## O₃Pb₂SSr₂ [No. 42], biaxial ε∥ = +1.6%, (001) plane
HSE06@PBE results
computed minimum direct band gap: 1.089 eV

## ordered Mo₀.₅W₀.₅O₃ [No. 123], biaxial ε∥ = +1%, (001) plane
DFT-PBE results
strain energy per atom: 4.777 meV atom⁻¹
mean biaxial stress (tension positive): 5.710 GPa

## HfMgO₆SrZr [No. 25]
SevenNet-0+D3(BJ) (machine-learned potential) results
mean atomic volume: 14.4 Å3/atom

## B1 GdN, biaxial ε∥ = +0.5%, (110) plane
DFT-PBE results
crystallographic density Dx: 9.118 g/cm³
mean nearest-neighbour (NN) spacing: 2.495 angstrom
shortest Gd–X distance (X in the first shell): 2.495 angstrom
maximum distance from Gd to its first-shell neighbors: 2.505 angstrom
strain perpendicular to the (110) plane: -0.265 %
expt.: unstrained GdN (cubic, Fm-3m): density 9.1 g/cm³ (298 K)

## Cd2Mg3S4Te [R3m]
DFT-PBE results
crystallographic density Dx: 3.526 g/cm³
mean nearest-neighbour (NN) spacing: 2.530 angstrom
unit cell dimension a: 4.193 angstrom
unit-cell parameter c: 51.36 angstrom
Mg-site bond length averaged over the 4 nearest neighbours: 2.532 angstrom

## Co₇Ge₇PtSi [No. 8]
DFT (r2SCAN) results
mean atomic volume: 13.1 Å3/atom

## CaO₂Sn, two-dimensional crystal
HSE06@PBE results
computed energy band gap: 2.65 eV

## CdSe, two-dimensional crystal
DFT-PBEsol results
lowest zone-centre optic mode frequency (negative when imaginary): 50.85 1/cm

## alpha-MnS [No. 225]
DFT (r2SCAN) results
remark: not the ground state
D(E) averaged from about 0.2 eV below to about 0.2 eV above EF: 0.109 states/eV per atom
DOS spin polarization near EF: 26.84 %
shear modulus (VRH average): 44.42 GPa
isotropic Young's modulus in the Voigt–Reuss–Hill (VRH) scheme: 111.9 GPa
C11: 133.6 GPa
C12: 49.72 GPa
expt.: C11 143 GPa (NaCl structure), C12 74 GPa (NaCl structure)

## CoCu2 [Fm-3m]
DFT-PBEsol results
lowest zone-centre optic mode frequency (negative when imaginary): 175.4 1/cm

## ordered Hf₀.₅Zr₀.₅O₂ [No. 119]
hybrid DFT (HSE06) results
computed minimum direct band gap: 5.905 eV

## Ga2AlSbAs2 [P3m1], -3% uniaxial strain along [11-20]
DFT-PBEsol results
mean atomic volume: 24.6 Å3/atom

## ordered Sb₂Te₀.₅Se₀.₅ [No. 164], uniaxial strain ∥ [0001]: +2.25%
DFT-PBEsol results
remark: doubtful
D(E) averaged from about 0.4 eV below to about 0.4 eV above EF: 0.432 states/eV per atom

## SiO2 [R32]
PET-OMat-S (machine-learned potential) results
K0: 65 GPa
expt.: SiO2 (rutile type, P42/mnm): bulk modulus 306 GPa (single crystal, Brillouin scattering)

## 4Hc-Se₂Ta
r²SCAN+D3(BJ) results
E_f: -0.92 eV per atom

## N₇Nb₂Ta₂V₃ [No. 12], biaxial ε∥ = +1.2%, (001) plane
PET-OMAD-S (machine-learned potential) results
strain energy per atom: 2.772 meV atom⁻¹
mean biaxial stress (tension positive): 3.899 GPa

## CHf₂Sn MAX phase
DFT-PBE results
lowest zone-centre optic mode frequency (negative when imaginary): 51.00 1/cm

## AlAs₂CaNa [No. 47]
PBE+D4 results
E_f: -0.04 eV per atom

## MgMnN₃Zn [No. 9], AFM stacking of FM (001) layers
DFT (r2SCAN) results
max. atomic spin moment ms: 1.670 μ_B

## ordered Hf₀.₅Zr₀.₅SiO₄ [No. 21], uniaxial strain ∥ [100]: +1%
DFT (r2SCAN) results
lowest zone-centre optic mode frequency (negative when imaginary): 95.92 1/cm

## ordered AlP₀.₅As₀.₅ [No. 160], biaxial ε∥ = -1%, (0001) plane
DFT-PBEsol results
remark: without LO-TO splitting
top zone-centre optical mode: 422 1/cm

## VP2O7 [P21]
DFT-PBE results
mean atomic volume: 13.1 Å3/atom
expt.: volume 12.38 Å³/atom (diffraction)

## ZrSSe, sheet, -0.8% biaxial strain in its plane
vdW-DF-C09 results
harmonic mean of the directional hole effective masses: 0.192 m_0
strain energy per atom: 1.348 meV atom⁻¹
average in-plane stress (tensile positive): -0.788 N/m

## CrN₂Zr [No. 187]
WC results
remark: not the ground state
mean atomic volume: 12.5 Å3/atom